In experiments on SiC (P63mc), the band gap is 3.3 eV (2H, indirect). With PBE+D3, we obtain for 2H-SiC (P63mc) a computed band gap of 2.29 eV.
Calculations on Cr4 Hf9 P1 (#194) with PBE yield an energy of formation of -0.21 eV/atom.
Calculations on WMoP2Cl2 (P-6m2) with rVV10 yield a volume of 18.5 Å³/atom.
Calculations on B1 In1 Sb2 (#160) with PBEsol yield a volume of 25.3 Å³/atom.
Calculations on Al1 La2 Ni1 O6 (#123) (-0.5% (001) biaxial strain) with SevenNet-0 (machine-learned potential) yield a volume of 11.3 Å³/atom.
With r2SCAN+D3(BJ)-ATM, we obtain for Al1 Ga4 N6 Sc1 (#8) (-3.6% strain along [001], no Poisson relaxation) a hole mass (harmonic mean over directions) of 0.926 m_e, an energy relative to the unstrained cell of 14.49 meV/atom and a uniaxial stress, positive in tension of -11.32 GPa.
Calculations on Ga1 In1 N2 (#123) with PBE yield a volume of 11.6 Å³/atom.
Calculations on MoSSe (P63mc) with MACE-MPA-0+D3(BJ) (machine-learned potential) yield a shear modulus (Hill average) of 39.97 GPa, a Young's modulus (Hill average) of 101.0 GPa, an elastic constant C11 of 240.8 GPa, an elastic constant C12 of 52.49 GPa, an elastic constant C13 of 18.22 GPa and an elastic constant C33 of 80.91 GPa.
With PET-MAD-S 1.6 (machine-learned potential), we obtain for Cd2 Hg1 Mg1 S4 (#38) (remark: without LO-TO splitting) a top optical phonon of 328 cm-1.
Calculations on C1 Cu2 N2 (#139) with vdW-DF-cx yield an energy of formation of 0.35 eV/atom.
Calculations on MoSeTe (P-6m2) (-2.25% biaxial strain in the (0001) plane, other dimensions held) with HSE06@PBE yield a computed smallest direct gap of 1.305 eV.
With SevenNet-0 (machine-learned potential), we obtain for F5 Li1 O3 Zn5 (#160) a volume of 12.0 Å³/atom.
When Ag3 Sb1 (Pmm2) is measured, a = 3.008, b = 4.828, c = 5.214 Å (on the paper's own axes) and the density is 9.74 g/cm³ (dyscrasite). Calculations on Ag3 Sb1 (#25) with r2SCAN yield a lattice constant a of 3.234 Å, a lattice constant b of 4.709 Å, a lattice constant c of 5.177 Å, a density of 9.379 g/cm³, a mean distance to the nearest neighbour of 2.918 Å and a shortest distance from Sb to its first shell of neighbours of 2.953 Å.
Calculations on Pt1 S1 Se3 Sn1 (#156) with r2SCAN+rVV10 (remark: doubtful: it includes the strain energy of another functional's geometry) yield an energy of formation of -0.47 eV/atom.
Calculations on Se3 Te1 Zn4 (#8) with Stillinger-Weber (force field) yield a volume of 24.3 Å³/atom.
With LAK, we obtain for Ir1 La1 Si3 (#107) (remark: doubtful: it includes the strain energy of another functional's geometry) an energy of formation of -0.82 eV/atom.
Calculations on YAlO3 (R32) (-1% uniaxial strain along [0001]) with PBE (remark: doubtful) yield a hole mass (harmonic mean over directions) of 1.724 m_e.
Calculations on Cd2 O6 Si1 Sn1 (#146) with MACE-MPA-0 (machine-learned potential) yield an energy of formation of -1.83 eV/atom.
With PBE, we obtain for a two-dimensional structure of As1 Ge1 Se1 (uniaxial ΔL/L_0 = +1% along the in-plane direction orthogonal to a shortest lattice vector) an electron affinity of 3.91 eV.
With PET-OMat-S (machine-learned potential), we obtain for Ge3 O8 Si1 (#10) (uniaxial [001] strain of +0.8%) a volume of 9.4 Å³/atom.
Calculations on Be12 Pt1 (#139) with PBE yield a bulk modulus of 134 GPa.
With PET-OMat-S (machine-learned potential), we obtain for Au1 Sb2 Sn2 (#21) (remark: without LO-TO splitting) a top optical phonon of 114 cm-1.
With r2SCANh, we obtain for Sr2HfZrO6 (P4/m) (on the lattice of Sr2HfTiO6) a computed smallest direct gap of 5.102 eV.
Calculations on As1 Hf2 P1 Ru2 (#174) with SevenNet-0 (machine-learned potential) yield a volume of 15.9 Å³/atom.